Simulation summary

Within r²SCAN, CaMgRh2In2 [P21/m] (no spin) is found to have a V/N of 20.1 Å³/atom.
Within GGA-PBE, Ta5RuB4 [Pmmn] is found to have a V/N of 12.3 Å³/atom.
MnRhGe [P-62m] was studied in r²SCAN, where its V/N equals 14.8 Å³/atom. When MnRhGe (Ima2) is measured, the volume is 14.71 Å³/atom (diffraction).
Within r²SCAN, Fe2H6Ru [I4/mmm] is found to have a V/N of 7.1 Å³/atom.
Al4Ga5Pd2Th3 [Immm] was studied in r²SCAN, where its V/N equals 19.5 Å³/atom.
Within r²SCAN+rVV10, B3Se4S [P21/c] is found to have a V/N of 23.5 Å³/atom.
Within r²SCAN+rVV10, GeTe3Tl [R-3] is found to have a V/N of 32.3 Å³/atom.
Within r²SCAN, Na2O2Zn [P21/c] is found to have a V/N of 13.4 Å³/atom.
Within r²SCAN+U, orthorhombic Mo4O11 [Pnma] is found to have a V/N of 15.4 Å³/atom. In experiments on Mo4O11 (Pnma), the volume is 15.04 Å³/atom (diffraction).
Within r²SCAN, TbTe4Tl [P4/nbm] is found to have a V/N of 33.9 Å³/atom.
ThNiSn [P63mc] was studied in r²SCAN, where its V/N equals 22.8 Å³/atom. In the lab, ThNiSn (F-43m) shows a volume of 23.35 Å³/atom (diffraction).
Ag2RbS4V [P2] was studied in r²SCAN+rVV10, where its V/N equals 27.2 Å³/atom.
BiV15 [Pm-3m] was studied in GGA-PBEsol, where its V/N equals 13.6 Å³/atom.
CaMgGe2O6 [C2/c] was studied in r²SCAN, where its V/N equals 11.9 Å³/atom.
Within r²SCAN, CuF3Na [C2/c] is found to have a V/N of 11.8 Å³/atom.
Within vdW-DF3-opt2, Ca2IrAlP2 [Ibam] is found to have a V/N of 18.2 Å³/atom.